compound	space group	system	experiment	theory	remark	result
WPt₂Co	No. 63	-	-	HSE06	-	calculated band gap 0.00 eV
Cu13Co2	C2/m	-	-	PBEsol	-	formation energy 0.09 eV per atom
CaCu₂Ga	No. 166	-	-	PBEsol	-	formation energy -0.27 eV per atom
Ba₂FePbO₆	No. 225	at 3 GPa	-	TM	not the ground state	density of states within about 0.2 eV of the Fermi level 0.109 states/eV per atom; spin polarisation near the Fermi level -17.91 %; largest spin moment on one atom 2.784 μB
beta-copper diarsenate	-	+1.6% axial strain along [001] at fixed cross-section	-	r2SCAN	-	largest spin moment on one atom 0.704 μB; energy relative to the unstrained cell 0.990 meV/atom; uniaxial stress, positive in tension 2.038 GPa
VMnFeGa	No. 215	-	-	r2SCAN	doubtful	formation energy -0.20 eV per atom
Sn₄N₅	No. 12	-	-	MACE-MPA-0 (machine-learned potential)	-	formation energy 0.32 eV per atom
ScTeCl	No. 59	-	-	r²SCAN+D3(BJ)	-	formation energy -1.87 eV per atom
Na₂TiF₆ (disodium hexafluorotitanate)	No. 162	-	-	PBEsol	-	bulk modulus 46 GPa
SnPtO₄	No. 65	+1.5% biaxial strain in (100), no Poisson relaxation	-	HSEsol	-	calculated band gap 1.41 eV
Mg4Hf4Cu3AgIn4	P-43m	-	-	optB88-vdW	doubtful	density of states within about 0.4 eV of the Fermi level 0.436 states/eV per atom
rock-salt yttrium(III) nitride	-	+1.5% axial strain along [001] at fixed cross-section	-	PBEsol	-	median energy of the optical transitions 2.051 eV; energy relative to the unstrained cell 3.197 meV/atom; uniaxial stress, positive in tension 4.769 GPa
MoWCoNi2Si4	C2	-	-	rev-vdW-DF2	-	density of states within about 0.4 eV of the Fermi level 0.509 states/eV per atom
W₄Nb₅	No. 164	-	-	N12-SX	-	density of states within about 0.2 eV of the Fermi level 0.662 states/eV per atom
RhLiZnGa	Pm	+2.25% uniaxial strain along [001]	-	r2SCAN	-	volume 13.9 Å³ per atom
Mg3PtGa3Ge2	P-62m	-	-	r²SCAN+rVV10	-	density of states within about 0.2 eV of the Fermi level 0.160 states/eV per atom
FePS	No. 14	-	-	PET-OMat-S (machine-learned potential)	-	shear modulus (Hill average) 136.7 GPa; Young's modulus (Hill average) 318.2 GPa; Poisson's ratio (Hill average) 0.164; longitudinal speed of sound in a polycrystal 8.256 km/s; transverse speed of sound in a polycrystal 5.234 km/s; elastic Debye temperature 725.4 K
BaPbHgO2Cl2	Cm	-	-	HSE06	-	volume 24.0 Å³ per atom
In₈As₇Sb	No. 146	-	-	LDA	-	formation energy -0.10 eV per atom
CaMnRuSi₂	No. 119	collinear up-up-down state	-	HISS	-	calculated band gap 0.00 eV
Nb₆FeBi₂	No. 189	-4.5% equibiaxial strain in (112̄0)	-	HSEsol+SOC	-	calculated band gap 0.00 eV
TiCu2Al	P63/mmc	-	TiCu2Al (Fm-3m): volume 13.66 Å³/atom (diffraction)	PBEsol	-	volume 13.7 Å³ per atom
AuAg₄Zn₄	No. 139	-	-	MACE-MPA-0 (machine-learned potential)	doubtful: it relaxed to a cell whose proportions differ from the given one's by over 8%	bulk modulus 87 GPa
PdIrSi2	P4mm	-	-	r2SCAN	-	density of states within about 0.2 eV of the Fermi level 0.325 states/eV per atom; mean Fermi velocity 5.846 10⁵ m/s